We ran r²SCAN+rVV10 on Ge2BiSb3Se8 (Pm) (remark: doubtful: the gap is so narrow that the bands may be inverted) and found that its electron effective mass is 1.11 m_0.
When the (101) surface plane of tetragonal MnFeAl4 (P4/mmm, #123) (8.5 Å thin film) is calculated with SevenNet-l3i5 (machine-learned potential), the surface energy is 1.73 J/m².
We ran GGA-PBEsol on the (001) surface plane of monoclinic VPd2NiGe2 (P21/m, #11) (14.4 Å thin film) and found that its surface energy is 2.00 J/m².
When the (110) surface plane of tetragonal NiCu4 (I4/m, #87) (4.0 Å thin film) is calculated with LDA (remark: doubtful), the DOS near E_F (about ±0.2 eV) is 0.570 states/eV per atom.
When Co4InO8 (F-43m) is calculated with r²SCAN, the cell length a is 8.148 Å.
We ran DD-r²SCANH on a neutral As vacancy defect (site 2 of 3) in monoclinic GaAlBAs3 (Cm, #8) (periodic cell with 36 atoms) and found that its calculated largest energy gap near the Fermi level is 0.574 eV and its calculated energy gap between occupied and unoccupied states is 0.000 eV.
We ran PBEsol+DMFT on a substitutional Co impurity at the Ti site (site 5 of 6) in triclinic Ti5O9 (P-1, #2) (1 out of 10) and found that its largest local d moment surviving at long times in the paramagnet is 2.817 μB and its largest instantaneous d-shell moment m_inst is 2.860 μB.
When monoclinic In3Al6B2C (C2/m, #12) is calculated with GGA-PBEsol, the volume per atom is 17.2 A^3/atom.
When the (101) surface plane of tetragonal Sc5AuCu4 (P4/mmm, #123) (12.7 Å thin film) is calculated with HSE, the calculated VBM–CBM gap is 0.00 eV.
We ran r²SCAN+rVV10 on a neutral S vacancy defect (site 2 of 5) in trigonal Hf2TiV2S10 (P-3m1, #164) (periodic cell with 45 atoms) and found that its average outward displacement of the defect's nearest neighbors is 0.327 Å and its maximum atomic displacement in the host lattice is 0.348 Å.
When monoclinic La6NSe3S2 (C2/m, #12) is calculated with r²SCAN, the minimum distance between any two atoms is 2.690 Å.
When melilite-type Sr2MnGe2O7 is calculated with GGA-PBEsol, the maximum local spin moment is 4.042 μB. Experimentally, it has an ordered moment of 3.99 μB (for Mn, 2.5 K, neutron powder diffraction).
We ran HSE on tetragonal Ru4Co5 (I4/mmm, #139) and found that its calculated VBM–CBM gap is 0.00 eV.
We ran HLE16 on the (100) surface plane of monoclinic CuIrS2 (C2/m, #12) (17.5 Å thin film) and found that its calculated VBM–CBM gap is 0.91 eV.
We ran SevenNet-0 (machine-learned potential) on a substitutional Nb impurity at the Zr site in tetragonal Zr4NiCu (I422, #97) (1 out of 16) and found that its substitutional energy is 0.31 eV.
When the (11-20) surface plane of rhombohedral Zr3N2 (R3m, #160) (9.6 Å thin film) is calculated with MVS, the DOS near E_F (about ±0.2 eV) is 0.569 states/eV per atom.
When a substitutional Si impurity at the Al site in monoclinic Rb6AlSb3 (P21/m, #11) (1 out of 4) is calculated with HSE, the calculated largest energy gap near the Fermi level is 0.514 eV and the maximum local spin moment is 0.023 μB.
When the (11-20) surface plane of trigonal Zr4CN3 (P-3m1, #164) (6.4 Å thin film) is calculated with HISS (remark: doubtful: it includes the strain energy of another functional's geometry), the surface energy is 2.77 J/m².
When Mg substituting for Ni in NiSi (Pmmn) (1 in 16) is calculated with HSE, the DOS near E_F (about ±0.4 eV) is 0.262 states/eV per atom.
We ran r²SCAN+rVV10+SOC on orthorhombic Ti3Ga (Pmmn, #59) and found that its calculated VBM–CBM gap is 0.00 eV.
When In3Ga3Al2As8 (Cm) is calculated with HSEsol, the calculated largest energy gap near the Fermi level is 0.678 eV and the calculated energy gap between occupied and unoccupied states is 0.678 eV.
We ran LDA+U on Sr2LaFe3O9 (P-3m1) and found that its DOS near E_F (about ±0.4 eV) is 0.114 states/eV per atom, its spin polarization near E_F is 90.22 % and its maximum local spin moment is 3.853 μB. In the lab, Sr2LaFe3O9 (P-3c1) shows an ordered moment of 3.28 μB (for Fe, 5 K, neutron powder diffraction).
We ran GGA-PBEsol on the (100) surface plane of tetragonal KAg2VO4 (I-42m, #121) (5.8 Å thin film) and found that its surface energy is 0.33 J/m².
We ran r²SCAN on hexagonal PbSi4O9 (P-6c2, #188) and found that its volume per atom is 12.0 A^3/atom.